{"compound": "SrCs₂SiO₄", "space_group": "Pca2₁", "method": "r²SCAN", "average volume per atom [A^3/atom]": 19.8}
{"compound": "Pd₁₆Ta₆Si₇", "space_group": "Fm3̄m", "method": "r²SCAN", "average volume per atom [A^3/atom]": 14.8}
{"compound": "Th7Ge2S6", "space_group": "Fm-3m", "method": "r²SCAN", "average volume per atom [A^3/atom]": 26.4}
{"compound": "WLuN₃", "space_group": "C2/c", "system": "nonmagnetic calculation", "method": "r²SCAN", "average volume per atom [A^3/atom]": 14.1}
{"compound": "Sr₄Te₃", "space_group": "R3̄m", "method": "r2SCAN+rVV10", "average volume per atom [A^3/atom]": 41.1}
{"compound": "Sn₈TlLi₆Br₂₄", "space_group": "C2", "method": "HSEsol", "average volume per atom [A^3/atom]": 31.3}
{"compound": "ordered Ge₀.₇₅Si₀.₂₅Te", "space_group": "R3̄m", "method": "r2SCAN+rVV10", "average volume per atom [A^3/atom]": 27.8}
{"compound": "AuNa₂KO₂", "space_group": "Pnnm", "method": "r²SCAN", "average volume per atom [A^3/atom]": 17.9, "measured": "volume = 18.71 Å³/atom (diffraction)"}
{"compound": "LuCl₂", "space_group": "P6₃/mmc", "method": "r2SCAN+D4", "average volume per atom [A^3/atom]": 24.3}
{"compound": "PbAuPd₂", "space_group": "P4/mmm", "method": "r²SCAN", "average volume per atom [A^3/atom]": 17.8}
{"compound": "Ca46Sc3Al17", "space_group": "P1", "method": "r²SCAN", "average volume per atom [A^3/atom]": 31.9}
{"compound": "Ga₃Pt₂", "space_group": "P3̄m1", "system": "nonmagnetic calculation", "method": "r²SCAN", "average volume per atom [A^3/atom]": 16.4, "measured": "Ga3Pt2 (P-3m1): volume = 15.95 Å³/atom (diffraction)"}